Computed values

Compound, Space group, System, Theory, Remark, Result, experiment
YLu2TaO7, Cmcm, +1.5% biaxial strain in the (001) plane, HSE06, -, calculated smallest direct gap 5.009 eV; ΔE vs. the undeformed cell 5.397 meV atom⁻¹; ⟨σ∥⟩ (tension positive) 4.615 GPa, -
rhombohedral perovskite lanthanum aluminate, -, +1.2% shear strain between [1-100] and [11-20], HSE06, -, calculated smallest direct gap 5.282 eV; ΔE vs. the undeformed cell 0.408 meV atom⁻¹; shear stress τ 1.151 GPa, "unstrained LaAlO3 (perovskite, R-3c): band gap 5.6 eV"
LaSc3As4Se4, Pm, -, M08-SO, -, calculated smallest direct gap 2.910 eV, -
Cd2Mg5S7, R3m, -, HSE06, -, calculated smallest direct gap 3.182 eV, -
monoclinic InAsS, C2/m, -, TASK, -, calculated smallest direct gap 2.202 eV, -
hemusite (Cu6SnMoS8), -, at 8 GPa, HSE06, -, calculated smallest direct gap 1.980 eV; directionally averaged hole effective mass (harmonic mean) 0.522 m_0, -
CuC2N3, Pnma, +2% biaxial strain in the (001) plane, PBEsol, -, calculated smallest direct gap 2.742 eV, -
BeCdGe2P4, I-4, -, HSEsol, -, calculated smallest direct gap 1.966 eV, -
tetragonal Hf2ZrTiO8, P-42m, -0.5% biaxial strain in the (001) plane, r2SCANh, -, calculated smallest direct gap 4.844 eV, -
orthorhombic CH4N2Se, Pmc21, at 1 GPa, r2SCAN+D3(BJ), -, calculated smallest direct gap 3.146 eV, -
orthorhombic BAlN2, Pca21, -1.5% biaxial strain in the (001) plane, LDA, -, calculated smallest direct gap 4.831 eV, -
rhombohedral lutetium oxyfluoride, R-3m, -, PBEsol, -, calculated smallest direct gap 5.063 eV, -
Rb2CsNbO4, I-42m, -, HSE06, -, calculated smallest direct gap 4.981 eV, -
triclinic ordered Ir2Te1.25S1.75, P1, -1.2% biaxial strain in the (001) plane, HSE06, -, calculated smallest direct gap 0.593 eV; median of the optical transition energies 3.268 eV, -
rhombohedral GaAl3BP5, R3m, -0.5% biaxial strain in the (10-10) plane, evGW0@r2SCAN, -, calculated smallest direct gap 2.059 eV, -
Cu2ZnGeS2Te2, C2, -, LDA, doubtful: the gap is so narrow that the bands may be crossed or inverted, calculated smallest direct gap 0.138 eV, -
15R-zinc sulfide, R3m, +0.75% shear strain between [1-100] and [11-20], PBEsol, -, calculated smallest direct gap 2.124 eV, "unstrained ZnS (β, zincblende, F-43m): band gap 3.84 eV"
CdHg4S2Se3, Imm2, -, MVS, -, calculated smallest direct gap 0.810 eV, -
Cs2WO3, P-62c, -, evGW@r2SCAN, -, calculated smallest direct gap 5.508 eV, -
tetragonal tungsten trioxide, P-421m, -1.6% uniaxial strain along [001], r²SCAN, -, calculated smallest direct gap 1.760 eV, "unstrained WO3 (P21/c): smallest direct gap 3.5 eV (direct optical gap, photoelectrochemical)"
monoclinic Pb3STeSe, C2/m, +2.4% biaxial strain in the (100) plane, HSE06, -, calculated smallest direct gap 0.923 eV; ΔE vs. the undeformed cell 6.554 meV atom⁻¹; ⟨σ∥⟩ (tension positive) 1.358 GPa, -
tetragonal CHN, I4mm, at 2 GPa, HSE06+D3, -, calculated smallest direct gap 8.151 eV, -
Ga2B3N5, Cm, +1.5% biaxial strain in the (010) plane, evGW0@PBEsol, -, calculated smallest direct gap 4.936 eV, -
cubic zinc telluride, -, -, HISS, -, calculated smallest direct gap 2.655 eV; directionally averaged hole effective mass (harmonic mean) 0.242 m_0, "band gap 2.25 eV (cubic, 300 K), hole mass 0.6 m_e (zincblende)"
hexagonal LiTlO, P63mc, -, r2SCAN+D3(BJ), -, calculated smallest direct gap 1.797 eV, -
Cs2Sr2PAs, P4mm, -, B1WC, -, calculated smallest direct gap 2.117 eV, -
delafossite copper indium oxide, R-3m, +3.38% shear strain between [0001] and [11-20], HLE17, -, calculated smallest direct gap 1.512 eV, -
PbMg2ZnTe4, Pmm2, on the lattice of HgMg2ZnTe4, MS1, -, calculated smallest direct gap 1.469 eV, -
triclinic InGaV2O8, P-1, -, TASK, -, calculated smallest direct gap 2.535 eV, -
tetragonal bismuth sulfide, P-421c, -, r²SCAN, -, calculated smallest direct gap 1.539 eV, Bi2S3 (Pnma): smallest direct gap 1.7 eV (electrodeposited film)
tetragonal PbGeSi4N8, I-4, +4.5% shear strain between [100] and [001], GFN1-xTB (tight binding), -, calculated smallest direct gap 2.339 eV, -
SiGe4, R-3m, +2% biaxial strain in the (11-20) plane, HSE06, -, calculated smallest direct gap 0.745 eV, "Si0.2Ge0.8 (hexagonal (lonsdaleite, 2H) random alloy, P63/mmc): band gap 0.57 eV (nanostructure, 4 K, photoluminescence)"